Simulation summary

| formula | space group | theory | mean atomic volume [Å^3/atom] | observed |
|---|---|---|---|---|
| KNH2 | P2_1/m | rev-vdW-DF2 | 13.1 | volume 13.86 Å³/atom (diffraction) |